When Sr$_3$HfTi$_2$O$_9$ in Cmmm, orthorhombic (at 2 GPa) is calculated with LDA, the mean atomic volume is 12.0 Å3/atom.
When Li$_2$TaNbO$_6$ in R3, rhombohedral (R3 configuration, 54% heteroatomic pairs) is calculated with PBEsol, the mass per unit volume is 5.308 g/cc and the nearest-neighbor distance averaged over all atoms is 1.924 angstrom.
When Sn3S4Se2 in P-3m1 (P-3m1 order with 17% unlike pairs) is calculated with LDA, the E$_f$ is -0.44 eV per atom.
When B20 nickel monosilicide (+1.2% equibiaxial strain in (001)) is calculated with PW91, the DOS near E$_F$ (about ±0.2 eV) is 0.330 states/eV per atom.
We ran MACE-MPA-0 (machine-learned potential) on PbGaGeH in P3m1, trigonal (remark: doubtful: it relaxed to a cell whose proportions differ from the given one's by over 8%) and found that its elastic constant C$_{44}$ is 16.57 GPa, its ν (Hill average) is 0.316, its polycrystalline longitudinal elastic wave velocity v$_l$ is 2.368 km/s, its isotropic aggregate V$_S$ is 1.228 km/s and its Debye temperature from elastic constants is 150.1 K.
When lead metaniobate (PbNb$_2$O$_6$) in R3, rhombohedral (+1.5% equibiaxial strain in (0001)) is calculated with GLLB-SC, the calculated VBM–CBM gap is 4.74 eV.
We ran MACE-MPA-0 (machine-learned potential) on Co$_2$PtPdNi$_4$ in Pmmm, orthorhombic (remark: without LO-TO splitting) and found that its highest optical phonon frequency at Γ is 233 cm⁻¹.
We ran GFN1-xTB (tight binding) on B2NP in R3m (-1% biaxial strain in the (0001) plane) and found that its lowest Γ-point phonon frequency excluding acoustic modes (imaginary reported as negative) is 281.0 cm⁻¹.
When CdZnS$_2$ in P3m1, trigonal (+0.75% uniaxial strain parallel to [1-100]) is calculated with Stillinger-Weber (force field), the mean atomic volume is 22.2 Å3/atom.
When Cs$_6$OBr$_4$ in R-3c, rhombohedral (-2.25% equibiaxial strain in (10-10)) is calculated with PBE0, the calculated VBM–CBM gap is 3.85 eV.
When HfRuSi in P-62m, hexagonal is calculated with PBEsol, the DOS near E$_F$ (about ±0.2 eV) is 0.425 states/eV per atom.
We ran WC on Hf5Nb3 in Pm and found that its DOS near E$_F$ (about ±0.2 eV) is 1.131 states/eV per atom.
We ran PBEsol on FeCo$_3$ in P4/mmm, tetragonal (biaxially strained by +2% in the (001) plane, cell otherwise fixed) and found that its nearest-neighbor distance averaged over all atoms is 2.472 angstrom, its min. Co–1NN distance is 2.460 angstrom and its maximum distance from Co to its first-shell neighbors is 2.533 angstrom.
We ran r2SCAN+rVV10 on GaB3N3P in P3m1 (on the lattice of AlB3N3P) and found that its harmonic average of the effective mass of holes over crystal directions is 0.558 mₑ.
We ran vdW-DF-cx on AgTlSe$_2$ in P3m1, trigonal (remark: doubtful: the k-mesh, or the interpolation on it, may be too coarse) and found that its DOS near E$_F$ (about ±0.2 eV) is 0.268 states/eV per atom and its avg. Fermi velocity v$_F$ is 2.637 10⁵ m/s.
When In2Pd3Ge in R-3m is calculated with SevenNet-0 (machine-learned potential), the E$_f$ is -0.46 eV per atom.
We ran r2SCAN on BiAlSe$_3$ in R-3c, rhombohedral (remark: doubtful: so small a gap may close between the k-points) and found that its calculated VBM–CBM gap is 0.03 eV.
When 24R-silicon carbide in R3m, rhombohedral (+2% equibiaxial strain in (0001)) is calculated with PBEsol, the ε$_{zz}$ (z normal to the (0001) plane) is -0.404 %.
We ran PET-OMAD-S (machine-learned potential) on CuAu-I AlInAs$_2$ (+1.6% uniaxial strain parallel to [110]) and found that its lowest Γ-point phonon frequency excluding acoustic modes (imaginary reported as negative) is 62.25 cm⁻¹.
We ran r2SCAN on Ru$_3$HgC in Pm-3m, cubic (-2% uniaxial strain parallel to [110]) and found that its calculated VBM–CBM gap is 0.00 eV.
We ran r2SCAN on vanadium(III) oxyfluoride (VOF) in P2$_1$, monoclinic and found that its magnetization M is 0.67 μB per atom.
When ZrO2 in P42/nmc is calculated with HSE06, the calculated smallest valence-to-conduction band gap at the same k-point is 5.814 eV. In the lab, ZrO2 (tetragonal, P42/nmc) shows a smallest direct gap of 5.87 eV (film, nanostructure, 5 nm layers in Al2O3 nanolaminate, Al2O3 absorption subtracted, optical transmission and reflection).
When LuGaAl$_2$O$_6$ in C2/m, monoclinic is calculated with SevenNet-0+D3(BJ) (machine-learned potential), the lowest Γ-point phonon frequency excluding acoustic modes (imaginary reported as negative) is 97.21 cm⁻¹.
When SnGeSi$_2$O$_8$ in Immm, orthorhombic ([001], [100] shear strain component = +4.5%) is calculated with PBEsol (remark: without LO-TO splitting), the highest optical phonon frequency at Γ is 880 cm⁻¹.
We ran PBEsol on MgTiGeO$_5$ in Amm2, orthorhombic and found that its Debye temperature from elastic constants is 630.1 K.
We ran MACE-MPA-0 (machine-learned potential) on Ti$_4$TaC$_5$ in I4/mmm, tetragonal and found that its E$_f$ is -0.86 eV per atom.
When Ba$_2$TiRuO$_6$ in Fm-3m, cubic ([110], [001] shear strain component = +3%) is calculated with MACE-MPA-0 (machine-learned potential), the E(ε) − E(0) is 3.425 meV/atom and the shear stress τ is 2.766 GPa.
When MgCdF$_4$ in Cmmm, orthorhombic (-1.5% equibiaxial strain in (010)) is calculated with LDA, the calculated VBM–CBM gap is 4.15 eV.
We ran MACE-MPA-0 (machine-learned potential) on cubic Laves phase dysprosium dialuminide (remark: not the ground state) and found that its E$_f$ is -0.53 eV per atom.
We ran optB88-vdW on bismuth pentafluoride (BiF$_5$) in P6$_3$/mmc, hexagonal and found that its mean atomic volume is 16.1 Å3/atom. Experimentally, BiF5 (I4/m) has a volume of 15.26 Å³/atom (diffraction).
When HfWN$_2$ in P-6m2, hexagonal (-2.4% uniaxial strain parallel to [0001]) is calculated with WC, the DOS near E$_F$ (about ±0.2 eV) is 0.378 states/eV per atom.
When ScAlN$_2$ in P3m1, trigonal (+3.6% uniaxial strain parallel to [11-20]) is calculated with PBE, the mean ε$_{trans}$ is -1.362 %.